Simulation summary

HISS predicts that InGaAsP (space group P-4m2) (-1.5% uniaxial strain along [001]) has a calculated bandgap energy of 1.72 eV.

GGA-PBEsol gives MgZn3O4 (space group Pm) a calculated lowest direct bandgap of 1.237 eV. As measured, Mg0.25Zn0.75O (alloy, wurtzite, P63mc) has a band gap of 3.8 eV (film, 300 K, optical absorption).